Calculated properties

With SevenNet-0 (machine-learned potential), we obtain for SnSO3 (space group P21/m) an average volume per atom of 16.4 Å3/atom. As measured, unstrained YAlO3 (P63/mmc) has a volume of 12.34 Å³/atom (diffraction). With DFT (PBEsol), we obtain for YAP (yttrium orthoaluminate) (+3% biaxial strain in the (100) plane) an average volume per atom of 10.5 Å3/atom. With r2SCAN meta-GGA, we obtain for Ni1 Pb2 Sr1 (space group Cmcm) (at 4.5 GPa) an average volume per atom of 24.8 Å3/atom. Calculations on Br1 Cl3 W1 (space group C2/m) with vdW-DF-C09 yield an average volume per atom of 23.1 Å3/atom. With DFT (PBEsol), we obtain for PdPt2 (space group C2/m) an average volume per atom of 14.8 Å3/atom. With TM, we obtain for Cd1 Pd2 Sc1 (space group Fm-3m) an average volume per atom of 17.1 Å3/atom. Calculations on KCuMnCl6 (space group P312) with DFT (PBEsol) (remark: doubtful) yield an average volume per atom of 25.5 Å3/atom. With DFT (PBEsol), we obtain for Bi1 P1 Se5 Sn2 (space group Cmc2₁) an average volume per atom of 26.6 Å3/atom. Calculations on Eu4Pd5P5 (space group Cmcm) with PBE+U yield an average volume per atom of 20.2 Å3/atom. Calculations on Al1 Bi2 Ga1 Sn1 (space group P4/nmm) with PET-OMat-S (machine-learned potential) yield an average volume per atom of 27.0 Å3/atom. Measurements on Al2 C6 Cl10 N2 S4 (P-1) at ambient pressure find a volume of 22.63 Å³/atom (293 K, diffraction). Calculations on Al2 C6 Cl10 N2 S4 (space group P-1) (at 1 GPa) with r2SCAN+D3(BJ) yield an average volume per atom of 20.5 Å3/atom. When ZrTe3 (P21/m) is measured, the volume is 28.95 Å³/atom (293 K, diffraction). Calculations on ZrTe3 (space group P4/nmm) with SG4 yield an average volume per atom of 27.1 Å3/atom.